CdPb4Te5 (I4/m) / HSE06 / conduction-band effective mass: 0.17 m0
K2RbCsS2 (P4mm) / PET-MAD-S 1.6 (machine-learned potential) / volume per atom: 34.8 Å³ per atom
In2AsP (Cm) / r2SCANh / volume per atom: 26.9 Å³ per atom
Ni4RhFe (Amm2) / PBEsol / volume per atom: 11.2 Å³ per atom
AlRu2P (P4/mmm) / rev-vdW-DF2 / electronic DOS in a window of about ±0.2 eV centered on the Fermi energy: 0.174 states/eV per atom / Fermi velocity averaged over the Fermi surface: 7.757 10⁵ m/s
CdB2GeO6 (R-3) / HSE06 / θ_D from the mean sound velocity: 590.4 K
SiSn (P63mc), -1.5% biaxial strain in the (0001) plane / GFN1-xTB (tight binding) / volume per atom: 27.1 Å³ per atom
Rh2Ni2Mg3In (Fmmm), -1.5% biaxial strain in the (100) plane / HSE03 / volume per atom: 14.4 Å³ per atom
ZnHgCd2S4 (P-4m2) / PBEsol (remark: doubtful) / static dielectric constant: 13.3
GeSi3 (I-42d) / LAK / formation energy from the elements: 0.02 eV atom⁻¹
SnMg2GeO6 (R3) / DD-r2SCANH / computed E_gap: 6.56 eV
Al2GaLa2Ge (P-6m2), +1% biaxial strain in the (0001) plane, other dimensions held / rev-vdW-DF2 / electronic DOS in a window of about ±0.2 eV centered on the Fermi energy: 0.420 states/eV per atom / strain energy E_s: 2.760 meV per atom / average in-plane normal stress (+ tensile, − compressive): 1.762 GPa
lanthanum tantalate (LaTaO4) (Cmc2_1), -3.6% biaxial strain in the (010) plane / PET-MAD-S 1.6 (machine-learned potential) / strain energy E_s: 45.37 meV per atom / average in-plane normal stress (+ tensile, − compressive): -15.43 GPa
Ga3MgBa (I-4m2) / r2SCAN / mass per unit volume: 5.204 g/cm³ / avg. NN distance r_NN: 2.845 Å / lattice parameter along the a axis: 4.539 Å / lattice parameter c: 11.48 Å / d_avg (Ga site to first-shell neighbours): 2.735 Å
calcium titanate (CaTiO3) (R-3) / PBEsol / volume per atom: 11.9 Å³ per atom; vs experimental value: CaTiO3 (Pnma): volume = 11.18 Å³/atom (diffraction)
Zr3Sc3Ru2Au4 (I4/mmm) / HSE06 / formation energy from the elements: -0.73 eV atom⁻¹
MnGeN2 (P63/mmc) / r2SCAN / volume per atom: 10.7 Å³ per atom
AuAgNi8 (P2/m) / r2SCAN / mass per unit volume: 10.61 g/cm³ / avg. NN distance r_NN: 2.462 Å / lattice parameter along the a axis: 4.508 Å / b lattice parameter: 2.597 Å / lattice parameter c: 10.47 Å / conventional unit-cell parameter β: 98.29 degrees
RbCsGeCl4 (I4mm), +1% uniaxial strain along [110] / PBEsol / volume per atom: 31.9 Å³ per atom
α-tin (Fd-3m), -2.4% biaxial strain in the (001) plane / PBEsol / volume per atom: 34.0 Å³ per atom; vs experimental value: unstrained Sn (Fd-3m): volume = 34.19 Å³/atom (diffraction)
Au2AgSn (Pm), on the lattice of Au2InSn / HSEsol / electronic DOS in a window of about ±0.2 eV centered on the Fermi energy: 0.314 states/eV per atom / Fermi velocity averaged over the Fermi surface: 9.982 10⁵ m/s
Al2GaIn2P5 (R3m) / r2SCAN+D3(BJ)-ATM / orientationally averaged effective hole mass (harmonic average): 0.288 m0
Pt2Zr3Hf (P4mm) / PBEsol / formation energy from the elements: -0.74 eV atom⁻¹
Ga4AgCuAs2S4 (C222) / r2SCAN+D4+SOC / volume per atom: 20.7 Å³ per atom
InB4P3As2 (R3m), at 6 GPa / HSE06 / computed E_gap: 0.00 eV
RuNb5 (P4/mmm), +0.8% uniaxial strain along [100] / PBEsol / lowest q = 0 optical phonon frequency ν_opt (minus sign if imaginary): 78.51 cm^-1
AuCs2Br (P4/mmm) / PBEsol / lowest q = 0 optical phonon frequency ν_opt (minus sign if imaginary): 41.59 cm^-1 / direction-averaged optical dielectric constant: 4.198 / directionally averaged long-wavelength refractive index: 2.049 / n_e − n_o: -0.063
ZnHg2Mg2S5 (R3m), -0.75% biaxial strain in the (11-20) plane / r2SCAN+rVV10 / volume per atom: 22.9 Å³ per atom
PbSn3CaS5 (Imm2) / PET-MAD-S 1.6 (machine-learned potential) / volume per atom: 25.0 Å³ per atom
MgCaK2P2 (P-4m2) / PBEsol / lowest q = 0 optical phonon frequency ν_opt (minus sign if imaginary): 82.75 cm^-1 / direction-averaged optical dielectric constant: 5.918 / directionally averaged lattice thermal conductivity κ_L at 300 K: 1.966 W/(m·K) / basal-plane (⊥ c) lattice thermal conductivity at T = 300 K: 2.241 W/(m·K) / c-axis lattice thermal conductivity at 300 K: 1.416 W/(m·K) / orientation-averaged phonon thermal conductivity at 300 K for isotopically pure material: 1.979 W/(m·K)
AlSiS3 (P-31m) / r2SCAN+D3(BJ) (remark: without LO-TO splitting) / maximum zone-center phonon frequency (no LO-TO splitting): 625 cm^-1
Au3PdPt2 (P-3m1) / PBEsol / computed E_gap: 0.00 eV